formula & space group & case & measured & theory & remark & result \\
\hline
chalcopyrite GaAgS2 & - & - & electronic permittivity 5.7 (optical reflectivity) & r²SCANh & - & ε∞ 5.80; lowest zone-centre optical mode frequency 37 cm⁻¹; highest phonon frequency at Γ with the non-analytical term correction 397 cm⁻¹ \\
BaPd5Sb4 & I-4 & - & - & DFT (PBEsol) & - & crystallographic density Dx 8.25 g cm⁻³; energy relative to competing phases 112 meV atom⁻¹; electronic DOS g(EF) 0.40 per eV per atom \\
PbZn11 & I41/amd & - & - & DFT (r2SCAN) & with spin-orbit coupling & energy relative to competing phases 38 meV atom⁻¹ \\
V2Mg3O8 & R-3m & - & V2Mg3O8 (Cmce): optical gap 3.85 eV (fundamental absorption boundary, optical absorption) & hybrid DFT (HSE06) & - & theoretical lowest direct bandgap 5.00 eV \\
Ti2Ca3O7 & Pbcn & - & - & DFT (r2SCAN) & - & net spin moment 0.00 μB/atom \\
CuKO2 & Pmmm & - & - & r²SCAN+U & - & rigidity modulus 31.4 GPa; Young's modulus (Y) 80.7 GPa \\
Ti2Ge2N5 & P-3m1 & spin-orbit: if heavy & - & phonons alone in r²SCAN, at 300 K & - & phonon-limited electrical resistivity at 300 K 107.85 μΩ-cm; conduction-electron mean free path at 300 K calculated with r2SCAN plus any correction for spin-orbit interaction 2.6 nm \\
Ga2Sc & Imma & spin-orbit: if heavy & - & DFT (r2SCAN) & - & line resistivity at 8 nm linewidth and 300 K (square cross-section, r2SCAN with any spin-orbit coupling correction) 29.2 μΩ-cm \\
Ge4Re3Te3 & Im-3m & - & - & r²SCAN+rVV10 & - & mean atomic volume 19.0 Å³ per atom \\
Mn10Co3N13 & C2/m & - & - & DFT (r2SCAN) & - & mean atomic volume 8.8 Å³ per atom \\
AuBiLi2O4 & I4/mcm & - & - & hybrid DFT (HSE06) & without LO-TO splitting & highest Γ-point phonon frequency 616 cm⁻¹ \\
Ba3Sr3Au4Al4O10 & R3 & - & - & DFT (r2SCAN) & - & crystallographic density Dx 6.38 g cm⁻³; cohesive energy (E_coh) 5.38 eV/atom \\
Pb2Ta2CS2 & R-3m & - & - & vdW-DF3-opt2 & - & energy relative to competing phases 24 meV atom⁻¹; electronic DOS g(EF) 0.32 per eV per atom \\
Ga9Mg3O16 & P-4m2 & - & - & DFT (r2SCAN) & - & crystallographic density Dx 5.40 g cm⁻³; energy relative to competing phases 66 meV atom⁻¹; cohesive energy (E_coh) 4.95 eV/atom; electronic DOS g(EF) 0.05 per eV per atom \\
bismite (Bi2O3) & - & - & - & r²SCAN+rVV10 & - & net spin moment 0.00 μB/atom \\
RuOsP8 & P-31c & - & - & hybrid DFT (HSE06) & - & theoretical Eg 0.39 eV \\
Zn2Pm3 & P4/mmm & - & - & DFT (r2SCAN) & 4f moments left out; the magnetic order is undecided & net spin moment 0.02 μB/atom \\
GdLaO3 & Pnma & - & - & DFT (r2SCAN) & the magnetic order is undecided & maximum local moment m_max 6.84 μB; magnetization 0.00 T; energy advantage of parallel spin alignment over the best alternative arrangement -1 meV per magnetic atom \\
TiTa2O3 & P4/mmm & - & - & r²SCAN+U & - & rigidity modulus 158 GPa; Young's modulus (Y) 396 GPa \\
Mg2InO2(BO3) & P2/m & - & - & DFT (PBEsol) & - & crystallographic density Dx 4.47 g cm⁻³ \\
Li5Ge3Sb & Amm2 & wavelength: 633, thickness: 10 & - & DFT (PBEsol) & - & lowest plasma energy Ep over electric-field directions 3.02 eV; intermediate-to-maximum principal plasma frequency ratio 1; power reflection coefficient at 633 nm 72 %; −ε1/ε2 at 633 nm 1.98; CIE 1976 lightness (L*) 89; CIELAB red–green component -2 \\
Nb2V3Si & P63/mmc & - & - & DFT (r2SCAN) & - & net spin moment 0.00 μB/atom \\
(112) InCoMg surface & P42/mmc & - & - & DFT (r2SCAN) & - & workfunction 3.88 eV \\
In3AlO6 & R-3 & carriers: electrons & - & a model fitted to full electron-phonon transport (PBEsol, on bands fitted to HSE06's) & - & highest direction-averaged electron power factor (PF), modelled by a fit to full matrix elements 5.4 μW/(cm K²) \\
BiTlO3 & R3c & - & - & r²SCAN, from the elastic constants & - & longitudinal elastic wave velocity of the polycrystalline aggregate 3.07 km/s; polycrystalline shear wave velocity vs 1.24 km/s; ΘD (elastic) 149 K \\
Ac2O3 & C2/m & (40-3) surface & - & DFT (PBEsol) & - & IP 4.37 eV \\
Bi2Ta3Nb3S12 & P321 & temperature: 300 & - & DFT (r2SCAN) & without scattering by electrons & phonon thermal conductivity κph in the direction where it is highest, from the Boltzmann equation with r2SCAN at 300 K 9.18 W/m-K; mean κ_lat at 300 K with no phonon–isotope scattering (r2SCAN phonon BTE) 6.90 W/m-K; r2SCAN-BTE κl ∥ a at 300 K 9.18 W/m-K; κph(300 K) parallel to b from the Peierls–Boltzmann equation at the r²SCAN level 9.18 W/m-K; c-axis lattice thermal conductivity at 300 K from the Boltzmann transport equation with r2SCAN 2.22 W/m-K \\
CuScS2 & P3m1 & - & band gap 2.05 eV (powder, diffuse reflection spectroscopy) & hybrid DFT (HSE06) & - & theoretical Eg 1.86 eV \\
PdCuO2 & Pmmm & - & - & DFT (r2SCAN) & - & crystallographic density Dx 7.19 g cm⁻³; energy relative to competing phases 47 meV atom⁻¹; cohesive energy (E_coh) 4.08 eV/atom; electronic DOS g(EF) 0.28 per eV per atom \\
Be4Co & I4/m & - & - & DFT (r2SCAN) & - & heat of formation -0.15 eV/atom \\
B1 CaPo & - & - & density 6.04 g/cm³ (halite type) & r²SCAN+rVV10 & - & crystallographic density Dx 6.02 g cm⁻³; cohesive energy (E_coh) 3.96 eV/atom \\
MgKH3 & Cmcm & - & - & DFT (r2SCAN) & - & heat of formation -0.27 eV/atom \\